Compound, Symmetry, Case, expt., Functional, Remark, Result
polar o-ZrO₂ co-doped on the cation sublattice with Ga (6.25%) and Ta (6.25%), -, "zero pressure, one Zr₂₈Ga₂Ta₂O₆₄ SQS", -, DFT (PBEsol), not checked against measurements, cell length a 5.259 Å; b lattice parameter 5.023 Å; unit-cell dimension along the c axis 5.053 Å
tetragonal SrNiSi₃, I4mm, -, a = 4.193 Å (X-ray powder diffraction), DFT (r2SCAN), -, cell length a 4.173 Å; length of lattice vector c 9.774 Å